First-principles data

| formula | symmetry | system | experiment | functional | remark | E$_{vac}$ − E$_{VBM}$ [eV] |
|---|---|---|---|---|---|---|
| Al$_2$S$_3$ (0001) surface | R$\bar{3}$c | d$_{slab}$ = 8.2 Å | - | PBEsol | - | 7.02 |
| Cl$_6$CsPtRb (1 1 0) surface | F$\bar{4}$3m | d$_{slab}$ = 7.4 Å | - | PBE | - | 6.76 |
| wurtzite CdS (11$\bar{2}$0) surface | - | d$_{slab}$ = 8.4 Å | CdS (P63mc): ionisation energy 7.26 eV (photoemission) | PBE0@PBE | - | 7.17 |
| CuPt-type AlInP$_2$ (11$\bar{2}$0) surface | - | d$_{slab}$ = 10.1 Å | - | HSE06@PBE | - | 5.86 |
| OSn | Pmn2$_1$ | 2D form, 1-layer | OSn (P4/nmm): ionisation energy 4.65 eV (film, p-type, measured in air, photoelectron spectroscopy in air) | HSE06 | - | 6.00 |
| β-N$_4$Si$_3$ (0001) surface | P6$_3$/m | d$_{slab}$ = 7.3 Å | - | PBEsol | - | 5.83 |
| N-melilite (N$_4$O$_3$Si$_3$Y$_2$) | - | (1 0 0) slab, d$_{slab}$ = 3.8 Å | - | LAK | - | 5.28 |
| Pt$_2$S$_3$Se$_5$Sn$_2$ | Pm | 2D form, 2-layer slab | - | rev-vdW-DF2 | doubtful | 5.70 |
| WS2 | - | neutral S-on-W antisite in a sheet, 36-atom cell | - | HSEsol | - | 5.63 |
| Bi$_3$S$_4$Sb$_3$Se$_5$ | - | 2D form | - | HSE06 | - | 6.09 |
| AlAs$_3$Ga$_2$ (1 0 0) surface | Imm2 | d$_{slab}$ = 6.0 Å | - | HSE06@PBE | - | 5.49 |
| GeSi$_2$Sn (11$\bar{2}$0) surface | P3m1 | d$_{slab}$ = 6.2 Å, hydrogen termination | - | r2SCAN | - | 5.22 |
| Li$_3$PS$_2$Se$_2$ (1 0 0) surface | P$\bar{4}$2$_1$m | d$_{slab}$ = 9.2 Å | - | r2SCAN | - | 6.23 |
| BiSbSnTe$_4$ | R3m | 2D form, 2-layer slab | - | HSEsol | doubtful | 5.15 |
| BiGe$_2$SbTe$_5$ (0 1 0) surface | Cm | d$_{slab}$ = 12.3 Å | - | PBEsol | - | 4.62 |
| PbSSeSn (11$\bar{2}$0) surface | P3m1 | d$_{slab}$ = 4.1 Å | - | PBEsol | - | 4.88 |
| SiSn (0 0 1) surface | Pmma | d$_{slab}$ = 12.2 Å, hydrogen termination | - | HSE06 | - | 4.75 |
| 2H-S$_2$Sn | P$\bar{3}$m1 | 2D form, 3-layer slab | S2Sn (P-3m1): ionisation energy 6.44 eV (single crystal, 300 K, slight surface contamination, possible band bending, XPS) | PBE+D3(BJ) | - | 6.68 |
| Mg3ZnO4 | I4/mmm | (100) surface, 6.4 Å film | - | HSE06@PBE | - | 6.24 |
| HfS$_2$Se$_2$Ti | Pm | 2D form, 2-layer slab | - | r2SCAN+rVV10 | - | 5.68 |
| F$_4$NaY | - | (11$\bar{2}$0)-cut slab, approx. thickness: 8 Å, orientation: {110} (parent cubic basis), substitution: Tl for outermost Y | - | PBEsol | - | 7.75 |
| Te-I (0001) surface | - | d$_{slab}$ = 6.0 Å | Te (P3121): ionisation energy 4.9 eV (photoemission threshold) | PBE | - | 5.59 |
| Ti2N2O | Cmc21 | (010) surface, 12.0 Å film | - | LDA | - | 4.84 |
| S$_2$Se$_4$Sn$_3$ | Cm | 2D form, 1-layer | - | r2SCAN+D3(BJ) | doubtful | 6.27 |
| zinc blende GeSi (1 1 0) surface | F$\bar{4}$3m | d$_{slab}$ = 9.8 Å, hydrogen termination | - | WC | - | 4.48 |
| Tl3Br2I | P-6m2 | (11-20) surface, 9.1 Å film | - | HSE03 | - | 5.45 |
| SnSiO4 | I-4 | (100) surface, 5.3 Å film | - | HSE06@PBE | - | 9.06 |
| rock salt PbSe (0 0 1) surface | Fm$\bar{3}$m | d$_{slab}$ = 15.3 Å | - | PBEsol | - | 4.44 |
| H2Al2SO3 | - | sheet | - | PBEsol | doubtful | 2.84 |
| CdHgSe$_2$ (11$\bar{2}$0) surface | P3m1 | d$_{slab}$ = 4.4 Å | - | PBE+D4 | - | 5.68 |
| rhombohedral AlLaO$_3$ (11$\bar{2}$0) surface | - | d$_{slab}$ = 10.7 Å | - | PW91 | - | 6.29 |
| Al$_2$In$_3$P$_5$ (11$\bar{2}$0) surface | R3m | d$_{slab}$ = 6.1 Å | - | PBEsol | - | 5.43 |